First-principles data

[PBEsol] monoclinic AuInSe2 in C2 (remark: doubtful): lattice constant c = 5.533 Å
[PBEsol] orthorhombic BaSi2 in Pnma, +0.8% biaxial strain in the (010) plane (remark: doubtful): static dielectric constant = 20.3
[PBEsol] tetragonal Cs2TlVSe4 in I-42m, -1.5% uniaxial deformation along [110] (remark: without LO-TO splitting): highest zone-center phonon frequency = 381 cm⁻¹
[r2SCAN] monoclinic TaNbPt2Pd8 in C2/m: lattice constant a = 7.870 Å, lattice constant b = 7.950 Å, lattice constant c = 6.179 Å, density = 13.73 g/cm³, mean distance to the nearest neighbour = 2.734 Å, β of the conventional cell = 108.6 °
[evGW0@r2SCAN] monoclinic MgWS4 in C2/c: computed band gap = 1.69 eV
[SevenNet-0 (machine-learned potential)] cubic TaNb3Co4Ge4 in P-43m: volume = 16.0 Å³ per atom
[r2SCAN] hexagonal TiPdGe in P-62m, +1.2% equibiaxial strain in (0001): volume = 15.7 Å³ per atom [experiment: unstrained TiPdGe (P-62m): volume = 15.52 Å³/atom (293 K, diffraction)]
[r2SCAN] hexagonal FrInTe2 in P63/mmc: volume = 38.8 Å³ per atom
[PET-MAD-S 1.6 (machine-learned potential)] CuGaSiSe4 in I-4: shear modulus (Hill average) = 26.01 GPa, Young's modulus (Hill average) = 65.11 GPa, elastic constant C11 = 66.30 GPa, elastic constant C12 = 23.49 GPa, elastic constant C13 = 37.40 GPa, elastic constant C33 = 67.29 GPa
[PET-MAD-S 1.6 (machine-learned potential)] cubic HgHfF6 in Fm-3m: shear modulus (Hill average) = 12.91 GPa, Young's modulus (Hill average) = 36.55 GPa, elastic constant C11 = 135.0 GPa, elastic constant C12 = 40.32 GPa, elastic constant C44 = 3.14 GPa, Poisson's ratio (Hill average) = 0.415
[r2SCAN+D3(BJ)-ATM] CdSiF6 in R-3: mean electron effective mass = 0.60 electron masses
[GW (G0W0 from r2SCAN)] trigonal RbKPtC2 in P3m1: computed band gap = 1.80 eV
[LDA] AgInSe2 in R-3m: lowest optical phonon at the zone centre (negative if imaginary) = 66.15 cm⁻¹
[revTPSS] MgAs2 in I4122: hole mass (harmonic mean over directions) = 0.279 m_e
[CHGNet 0.3.0 (machine-learned potential)] tetragonal Ag3Sn in I4/mmm: volume = 19.5 Å³ per atom [experiment: Ag3Sn (Pmmn): volume = 18.49 Å³/atom (diffraction)]
[HSE03] Rh4Ni in I4/m, at 2.5 GPa (remark: without LO-TO splitting): highest zone-center phonon frequency = 231 cm⁻¹